First-principles data

chalcopyrite copper gallium selenide (I-42d), at 4 GPa / DFT (r2SCAN) (remark: without LO-TO splitting) / highest-frequency Γ mode without LO–TO splitting 265 cm^-1 [experiment: CuGaSe2 (I-42d) at ambient pressure: highest zone-centre phonon 257 cm⁻¹ (polarised infrared reflectivity)]
Cs2VMnF6 (Fm-3m) / DFT (r2SCAN) (remark: without LO-TO splitting) / highest-frequency Γ mode without LO–TO splitting 438 cm^-1
Ag2 Al3 Y1 (P6/mmm) / BLYP (remark: without LO-TO splitting) / highest-frequency Γ mode without LO–TO splitting 384 cm^-1
Li5CuO2Te (P4/mmm) / PET-MAD-S 1.6 (machine-learned potential) (remark: without LO-TO splitting) / highest-frequency Γ mode without LO–TO splitting 619 cm^-1
N6 Nb2 W1 Zr3 (P3m1) / MACE-MPA-0 (machine-learned potential) (remark: without LO-TO splitting) / highest-frequency Γ mode without LO–TO splitting 600 cm^-1
As3 Cu4 Hg4 P1 (I4mm) / DFT (r2SCAN) (remark: without LO-TO splitting) / highest-frequency Γ mode without LO–TO splitting 292 cm^-1
TiVW (P4/nmm) / MACE-MPA-0 (machine-learned potential) (remark: without LO-TO splitting) / highest-frequency Γ mode without LO–TO splitting 262 cm^-1
As1 Hg1 I3 Zn2 (Pm), +0.8% biaxial strain in the (010) plane / hybrid DFT (HSE06) (remark: without LO-TO splitting) / highest-frequency Γ mode without LO–TO splitting 252 cm^-1
Ca1 In1 Ni2 Zn2 (P-3m1), on the lattice of CaNi2AgZn2 / MACE-MPA-0 (machine-learned potential) (remark: without LO-TO splitting) / highest-frequency Γ mode without LO–TO splitting 206 cm^-1
Ir1 Mo1 O6 Ru1 (P3m1), +0.5% biaxial strain in the (0001) plane / DFT-PBEsol (remark: without LO-TO splitting) / highest-frequency Γ mode without LO–TO splitting 600 cm^-1
Ga2 Ge1 O4 (Ama2), -1% biaxial strain in the (010) plane / DFT-PBEsol (remark: without LO-TO splitting) / highest-frequency Γ mode without LO–TO splitting 818 cm^-1
Ba1 F6 V1 (R-3m) / DFT-PBEsol (remark: without LO-TO splitting) / highest-frequency Γ mode without LO–TO splitting 607 cm^-1
CoNi2 (I4/mmm), +1% biaxial strain in the (001) plane, other dimensions held / DFT (r2SCAN) (remark: without LO-TO splitting) / highest-frequency Γ mode without LO–TO splitting 279 cm^-1
Ge1 Hf2 (I4/mcm), -0.5% uniaxial strain along [110] / DFT (r2SCAN) (remark: without LO-TO splitting) / highest-frequency Γ mode without LO–TO splitting 251 cm^-1
CdI2-type silicon disulfide (P-3m1), +0.75% uniaxial strain along [11-20] / PBEsol+D3 (remark: without LO-TO splitting) / highest-frequency Γ mode without LO–TO splitting 571 cm^-1 [experiment: unstrained SiS2 (bulk chain structure of edge-sharing tetrahedra, Ibam): highest zone-centre phonon 630 cm⁻¹ (Raman)]
SnGe4 (Imma), +1.2% biaxial strain in the (100) plane / PET-OMat-S (machine-learned potential) (remark: without LO-TO splitting) / highest-frequency Γ mode without LO–TO splitting 257 cm^-1
La4RuIr (Cmmm) / PET-OMat-S (machine-learned potential) (remark: without LO-TO splitting) / highest-frequency Γ mode without LO–TO splitting 164 cm^-1
Hg3 Mg1 S3 Te1 (Pmn21) / DFT (r2SCAN) (remark: without LO-TO splitting) / highest-frequency Γ mode without LO–TO splitting 339 cm^-1
Al1 In1 Mo2 O8 (P-3m1) / vdW-DF2 (remark: without LO-TO splitting) / highest-frequency Γ mode without LO–TO splitting 941 cm^-1
NiAs-type barium monoxide, +2.4% uniaxial strain along [1-100] / hybrid DFT (HSE06) (remark: without LO-TO splitting) / highest-frequency Γ mode without LO–TO splitting 434 cm^-1 [experiment: unstrained BaO (Fm-3m): highest zone-centre phonon 146 cm⁻¹ (infrared TO mode)]
Re3 Si4 (I4/mmm), at 8 GPa / DFT (r2SCAN) (remark: without LO-TO splitting) / highest-frequency Γ mode without LO–TO splitting 456 cm^-1
Ga2NSb (Pmc21), at 2 GPa / DFT (r2SCAN) (remark: without LO-TO splitting) / highest-frequency Γ mode without LO–TO splitting 578 cm^-1
As1 In4 P3 (P3m1), +0.8% uniaxial strain along [0001] / DFT (r2SCAN) (remark: without LO-TO splitting) / highest-frequency Γ mode without LO–TO splitting 328 cm^-1
thortveitite-type scandium pyrogermanate, +1.5% biaxial strain in the (100) plane, other dimensions held / rigid-ion Morse (force field) (remark: without LO-TO splitting) / highest-frequency Γ mode without LO–TO splitting 1027 cm^-1